S4VZr, 2D sheet by PBEsol => DOS near EF (about ±0.4 eV) 0.508 states/eV per atom, spin polarization P close to the Fermi level 60.93 %, average in-plane Young's modulus of the sheet 67.33 N/m, largest local spin magnetic moment μ_spin 0.803 μB
Co3Fe2Ni3 in P4mm, No. 99, Ni_Fe^0 (next to 4 Co and 8 Ni), supercell size: 32 atoms by PBEsol => DOS near EF (about ±0.4 eV) 1.010 states/eV per atom, spin polarization P close to the Fermi level -48.26 %, net spin magnetization integrated over the cell 45.16 μB, largest local spin magnetic moment μ_spin 2.657 μB
hafnium indium carbide MAX phase, B_C, B doping level: 12.5% by LDA => DOS near EF (about ±0.4 eV) 0.307 states/eV per atom
CrB-type calcium monosilicide, N_i^0, supercell size: 32 atoms by MS2 => DOS near EF (about ±0.4 eV) 0.296 states/eV per atom
CoMoRu2 in P4/mmm, No. 123, Ti_Mo, Ti doping level: 25% by PBE => DOS near EF (about ±0.4 eV) 0.987 states/eV per atom
Zr4CN3 in R-3m, Sc substituting for Zr (next to 3 C and 3 N), 1 in 16 by r2SCAN+rVV10 => DOS near EF (about ±0.4 eV) 0.253 states/eV per atom
AsPt in P6_3/mmc, No. 194, (11-20) facet, film thickness 5.8 Å by PBEsol (remark: doubtful) => DOS near EF (about ±0.4 eV) 0.543 states/eV per atom
Co6FeMnNi6Pt2 in I-42m, No. 121 by PBEsol => DOS near EF (about ±0.4 eV) 1.195 states/eV per atom, spin polarization P close to the Fermi level -41.76 %, largest local spin magnetic moment μ_spin 2.738 μB, energy relative to the composition-weighted average of FeCo3PtNi3 and MnCo3PtNi3 in their P-4m2 forms 0.449 meV per atom
ordered W0.5Mo0.5N in P3m1, No. 156 by vdW-DF-C09 => DOS near EF (about ±0.4 eV) 0.362 states/eV per atom
chromium diantimonide in Pnnm, No. 58 by SCAN (remark: not the ground state) => DOS near EF (about ±0.4 eV) 0.272 states/eV per atom, spin polarization P close to the Fermi level -10.42 %, largest local spin magnetic moment μ_spin 3.305 μB; vs experiment: ordered moment 1.9 μB (orthorhombic marcasite, for Cr, neutron diffraction)
RuO2 in P42/mnm by LAK => DOS near EF (about ±0.4 eV) 0.543 states/eV per atom
NbV in Pm-3m by MS2 => DOS near EF (about ±0.4 eV) 1.601 states/eV per atom, isotropically averaged Drude plasma energy 8.184 eV, ρ0λ averaged over transport directions 3.704 10⁻¹⁶ Ω m²
Co4NiSi10 in R-3m, No. 166, Sn_Si (site 5 of 5), Sn doping level: 10% by PW91 => DOS near EF (about ±0.4 eV) 0.302 states/eV per atom
N3NbTaV in P3m1, No. 156, Vac_Ta^0, supercell size: 24 atoms by optB88-vdW => DOS near EF (about ±0.4 eV) 0.302 states/eV per atom, net spin magnetization integrated over the cell 0.001 μB, largest local spin magnetic moment μ_spin 0.000 μB
delta-molybdenum mononitride in P6_3mc, No. 186, F_N (site 2 of 2), substituted fraction x = 1/16 by PW91 => DOS near EF (about ±0.4 eV) 0.412 states/eV per atom
ordered Hf0.125Zr0.875N in C2/m, No. 12 by LDA => DOS near EF (about ±0.4 eV) 0.340 states/eV per atom